{"formula": "monoclinic YSeCl", "sg": "No. 11", "xc": "HSE06", "calculated E_g (direct) [eV]": 3.72}
{"formula": "orthorhombic cesium triborate (CsB3O5)", "sg": "No. 19", "xc": "r2SCAN", "calculated E_g (direct) [eV]": 6.15, "observed": "optical gap = 7.42 eV (absorption edge)"}
{"formula": "Tl2PtTiS4", "sg": "I4/mcm", "xc": "PBE", "calculated E_g (direct) [eV]": 0.55}
{"formula": "monoclinic Sb3AsO6", "sg": "No. 4", "xc": "HSE06", "calculated E_g (direct) [eV]": 3.21}
{"formula": "tetragonal thallium monoselenide", "xc": "HSE06", "calculated E_g (direct) [eV]": 1.23, "observed": "smallest direct gap = 0.99 eV (in the basal plane, polarised optical measurement)"}
{"formula": "KSeCN", "sg": "P-1", "xc": "HSE06", "calculated E_g (direct) [eV]": 5.09}
{"formula": "orthorhombic Sn4AuK3", "sg": "No. 59", "xc": "HSE06", "calculated E_g (direct) [eV]": 0.89}
{"formula": "tetragonal lithium aluminum telluride (LiAlTe2)", "sg": "No. 122", "xc": "r2SCAN+rVV10", "calculated E_g (direct) [eV]": 2.67}